Calculated properties

LDA (VWN) predicts that monoclinic AgK2Rb2F5 (C2/m, No. 12) has a calculated direct gap E_g,dir of 2.581 eV.
SCAN gives CsNaMg2As2 (P4mm) a calculated direct gap E_g,dir of 1.222 eV.
DFT (LDA) gives orthorhombic Mg2ZnO3 (Immm, No. 71) (shear strain of +3.6% between the [010] and [100] directions) a calculated direct gap E_g,dir of 3.796 eV.
DFT (LDA) predicts that Rb2TiCl6 (P-3m1) has a calculated direct gap E_g,dir of 2.047 eV.
HISS predicts that tetragonal gallium orthoniobate (GaNbO4) (I-4, No. 82) (fixed GaVO4 cell) has a calculated direct gap E_g,dir of 7.519 eV.
DFT (r2SCAN) predicts that orthorhombic Hf2PbSiO8 (Cmm2, No. 35) (fixed Hf2SnSiO8 cell) has a calculated direct gap E_g,dir of 2.227 eV.
As measured, SnSe2 (P-3m1) has a smallest direct gap of 1.62 eV (CdI2 type, single crystal, 300 K, forbidden direct transitions, optical absorption edge). DFT (LDA) gives 1T-SnSe2 (P-3m1) a calculated direct gap E_g,dir of 0.902 eV.
Measurements on MgO2 (Pa-3) find an optical gap of 4.41 eV (nanostructure, UV-Vis absorption). hybrid DFT (HSE06) gives MgO2 (Immm) a calculated direct gap E_g,dir of 5.384 eV.
HSE12s+SOC gives rhombohedral PbHg3ZnS5 (R3m, No. 160) a calculated direct gap E_g,dir of 0.919 eV.
DD-RSH-CAM predicts that monoclinic ScGaAl2N4 (Pm, No. 6) has a calculated direct gap E_g,dir of 4.806 eV.
MN15-L predicts that tetragonal LiYSe2 (P4/mmm, No. 123) (fixed LiYS2 cell) has a calculated direct gap E_g,dir of 0.377 eV.
MS2 predicts that tetragonal titanium orthosilicate (TiSiO4) (I-4m2, No. 119) (fixed TiGeO4 cell) has a calculated direct gap E_g,dir of 2.664 eV.
In experiments on Al0.25In0.75P (alloy, P63mc), the band gap is 2.05 eV (nanostructure, 300 K, cathodoluminescence). rev-vdW-DF2 predicts that cubic ordered Al0.25In0.75P (P-43m, No. 215) has a calculated direct gap E_g,dir of 1.072 eV.
DFT (PBEsol) predicts that cubic Cs2PtH6 (Fm-3m, No. 225) has a calculated direct gap E_g,dir of 3.772 eV.
DFT (LDA) gives tetragonal Ba3BeN2O (P4/mmm, No. 123) a calculated direct gap E_g,dir of 0.408 eV.
HSE06+D3 gives monoclinic Br2ICl (C2/m, No. 12) (biaxial ε_∥ = -1.5%, (001) plane) a calculated direct gap E_g,dir of 2.279 eV, an E_strain of 0.700 meV per atom and an average of the two in-plane principal stresses (tension taken as positive) of -0.205 GPa.
hybrid DFT (HSE06) gives tetragonal Li2BaAsP (I4mm, No. 107) a calculated direct gap E_g,dir of 1.041 eV.
hybrid DFT (HSE06) predicts that tetragonal B3N2P (I-4m2, No. 119) (-1.6% uniaxial strain parallel to [110]) has a calculated direct gap E_g,dir of 2.561 eV.
r2SCAN+D3(BJ) predicts that α-beryllium diiodide has a calculated direct gap E_g,dir of 4.583 eV.
mBEEF predicts that cubic TiMnRhSn (F-43m, No. 216) has a calculated direct gap E_g,dir of 0.676 eV.
HSE06+D3(BJ) predicts that monoclinic InGaTe3 (P21/m, No. 11) has a calculated direct gap E_g,dir of 0.483 eV.
DFT (r2SCAN) gives orthorhombic BaZnTe2O7 (Ama2, No. 40) (pressure: 7.5 GPa) a calculated direct gap E_g,dir of 2.491 eV.
HSE06+D3(BJ) gives monoclinic CdBiSbF8 (Cm, No. 8) a calculated direct gap E_g,dir of 5.855 eV, a direction-averaged hole mass m_h (harmonic mean) of 2.067 m_e, a modulus of rigidity (Hill average) of 17.81 GPa, a Young's modulus (Voigt–Reuss–Hill average) of 46.31 GPa and a Poisson's ratio from the Hill-averaged bulk and shear moduli of 0.300.
hybrid DFT (HSE06) gives tetragonal Ba3TiSe5 (I4/mcm, No. 140) a calculated direct gap E_g,dir of 1.787 eV.